1. In2GaAl3As6 (No. 156), B on the In site (site 2 of 2), 1 in 8: r²SCAN+rVV10 (remark: doubtful: it includes the strain energy of another functional's geometry) substitution energy E_sub 1.5 eV
2. ZrPd3 (No. 221), neutral Zr-site vacancy, 32-atom cell, Pd-rich: PET-OMat-S (machine-learned potential) formation energy E_f -0.4 eV
3. SrRu2IrGa4 (No. 166), Ni on the Ir site, 1 in 4: DFT (r2SCAN) substitution energy E_sub 0.1 eV
4. ordered WS1.4Se0.6 (No. 8): HSE06+D3(BJ) calculated minimum vertical band gap 2.229 eV, reciprocal of the direction-averaged inverse hole effective mass 0.653 m₀; vs observed: WS1.4Se0.6 (alloy, P63/mmc): optical gap = 1.81 eV (1 layer, micro-photoluminescence peak); WS1.4Se0.6 (hexagonal monolayer, P63/mmc): hole mass = 0.5 m_e (monolayer, nano-ARPES)
5. MgLaSn (I4/mmm), (001) surface, 8.2 Å film: DFT (PBEsol) WF 2.8 eV
6. Cu2HgSiTeS3 (No. 8): hybrid DFT (HSE06) V/N 22 A^3/atom
7. InSn (I41/amd): WC (remark: doubtful) density of states within about 0.2 eV of the Fermi energy 0.481 states/eV per atom
8. Sc2NiAl4Si2 (I4/mmm): DFT (PBEsol) (remark: without LO-TO splitting) highest phonon wavenumber at q = 0 (without LO–TO splitting) 403 cm^-1
9. LaY3In2 (No. 26): HSE12 calculated Eg 0.0 eV
10. hexagonal zirconium monoxide, Sc on the Zr site (6-fold site), 5.56% Sc: vdW-DF3-opt1 density of states within about 0.4 eV of the Fermi energy 0.106 states/eV per atom
11. Zr3Ti3SiAs2(10-10) (No. 189), 17.9 Å film: DFT (r2SCAN) average nearest-neighbor distance 2.649 Å, film thickness t from the outermost nuclear positions 16.61 Å, minimum atomic pair distance r_min 2.521 Å
12. IrIn2(101) (No. 140), 10.7 Å film: HSE03+SOC WF 4.3 eV
13. Zr2PtPdCu2In2 (No. 115): HISS density of states within about 0.4 eV of the Fermi energy 0.285 states/eV per atom
14. MgCo6SbAs3 (No. 187), neutral Co-site vacancy (4-fold site), 33-atom cell, from the pure elements: hybrid DFT (HSE06) (remark: doubtful: it includes the strain energy of another functional's geometry) formation energy E_f -0.3 eV
15. La2WO6 (P21/c), S substituting for O (site 2 of 3), 1 in 24: hybrid DFT (HSE06) cell length a 5.676 Å, b 6.152 Å, c lattice constant 9.617 Å, average nearest-neighbor distance at the doped site 2.572 Å, relative change in volume per atom 3.072 %
16. RbNiInCl6 (P312), (11-20) surface, 9.5 Å film: hybrid DFT (HSE06) electron affinity 3.9 eV
17. BaSrCo3O5 (No. 44): OFR2 total magnetic moment per atom 0.7 μB/atom
18. Mg4AgGa5 (P4/mmm), (110) surface, 6.3 Å film: vdW-DF2 (remark: doubtful: it includes the strain energy of another functional's geometry) specific surface energy 0.4 J/m²
19. Ta4CoAl (P4/mcc): mBEEF calculated Eg 0.0 eV
20. SnSi3C (No. 8), neutral Sn-site vacancy (4-fold site), 30-atom cell, from the pure elements: TPSS (remark: doubtful: it includes the strain energy of another functional's geometry) formation energy E_f -0.8 eV
21. Hf2N2O (No. 11), As on the N site (4-fold site), 1 in 16: hybrid DFT (HSE06) calculated largest eigenvalue gap in the neighborhood of the Fermi level 2.134 eV, calculated highest occupied to lowest unoccupied eigenvalue gap 2.134 eV
22. ordered W0.375Mo0.625 (No. 229), neutral Mo-site vacancy (next to 2 Mo and 6 W), 32-atom cell: r²SCAN+SOC density of states within about 0.4 eV of the Fermi energy 0.494 states/eV per atom
23. ilmenite-type magnesium metagermanate, Pb on the Mg site, 1 in 8: EV93 calculated largest eigenvalue gap in the neighborhood of the Fermi level 2.615 eV, calculated highest occupied to lowest unoccupied eigenvalue gap 2.615 eV; vs observed: undoped MgGeO3 (Pbca): optical gap = 5.68 eV (polycrystal, 295 K, diffuse reflectance)
24. Ru2RhPt(110) (No. 99), 7.6 Å film: BEEF-vdW density of states within about 0.2 eV of the Fermi energy 1.403 states/eV per atom
25. L12 TaRh3(111), 17.8 Å film: r²SCAN+D3(BJ) WF 5.0 eV
26. Zr6SnBi2 (P-62m), (10-10) surface, 20.0 Å film: SOGGA density of states within about 0.2 eV of the Fermi energy 0.772 states/eV per atom
27. PdAg4Sn(010) (No. 12), 8.5 Å film: optB88-vdW (remark: doubtful: it includes the strain energy of another functional's geometry) specific surface energy 0.9 J/m²
28. CrAlF6 (No. 148): r²SCAN+rVV10 maximum site-projected spin moment 2.550 μ_B
29. Nb4W2RuCu (No. 166), neutral W-site vacancy, 32-atom cell: DFT (PBEsol) density of states within about 0.4 eV of the Fermi energy 0.644 states/eV per atom
30. MgZnHg2SeTe3 (No. 25): hybrid DFT (HSE06) calculated Eg 1.1 eV
31. Cs2GeCl3Br (Fmm2): hybrid DFT (HSE06) V/N 36 A^3/atom
32. Sr3PtPd8 (C2/m), neutral Pt-on-Pd antisite (6-fold site), 36-atom cell, from the pure elements: hybrid DFT (HSE06) (remark: doubtful: it includes the strain energy of another functional's geometry) formation energy E_f 0.1 eV